Calculated properties

calcium indium oxide (CaIn₂O₄) (Fd-3m, no. 227), -1.2% (001) biaxial strain | HSE | theoretical bandgap energy 3.58 eV [observed: unstrained CaIn2O4 (Pnma): band gap 3.2 eV (powder, approximate, RuO2-loaded photocatalyst)]
stannic selenide (SnSe₂) (Fdd2, no. 43) | HSE | theoretical bandgap energy 2.30 eV [observed: SnSe2 (1T layered hexagonal (trigonal), P-3m1): band gap 1.21 eV (77.6 K, scanning tunneling spectroscopy)]
half-Heusler TiPtGe (F-43m) | LC-ωPBE | theoretical bandgap energy 5.95 eV
monoclinic WO3 (P21/c) | B3LYP | theoretical bandgap energy 3.02 eV [observed: band gap 2.7 eV (n-type)]
CdHgSe₂ (P3m1, no. 156), 2/2 superlattice | GGA-PBEsol | theoretical bandgap energy 0.00 eV
PdPtSb₂ (P-3m1, no. 164) | HISS | theoretical bandgap energy 0.00 eV
Al₂PtPd (P4/mmm, no. 123), lattice parameters set to Mg₂PtPd values | GGA-PBEsol | theoretical bandgap energy 0.00 eV
silyl chloride (SiH₃Cl) (Cmc2₁, no. 36), under an applied pressure of 4 GPa | HSE06+D3 | theoretical bandgap energy 6.41 eV
MgZn₂PBr₃ (Pm, no. 6), lattice parameters set to CdZn₂PBr₃ values | evGW@r2SCAN | theoretical bandgap energy 4.02 eV
La₄Ga₂Al (R-3m, no. 166) | r²SCAN | theoretical bandgap energy 0.00 eV
BeGaAlTe₄ (I-4, no. 82), +1.6% (001) biaxial strain, out-of-plane dimension fixed | HISS+SOC | theoretical bandgap energy 1.81 eV
InP (P-6m2) | WC | theoretical bandgap energy 0.00 eV [observed: InP (phase not stated): band gap 1.34 eV (direct, optical)]
InS (R3m), on the lattice of InSe | DD-r2SCANH | theoretical bandgap energy 1.72 eV [observed: unstrained InS (Pnnm): band gap 1.9 eV (single crystal, 300 K, optical measurements)]
Ce₂N₂Se (P-3m1, no. 164), -3% (0001) biaxial strain, out-of-plane dimension fixed | HSE | theoretical bandgap energy 1.95 eV
stannite copper cadmium germanium selenide | HSE | theoretical bandgap energy 0.95 eV [observed: band gap 1.29 eV (stannite, 300 K, indirect)]
Sc7GaN8 (P4/mmm) | PBE0 | theoretical bandgap energy 1.71 eV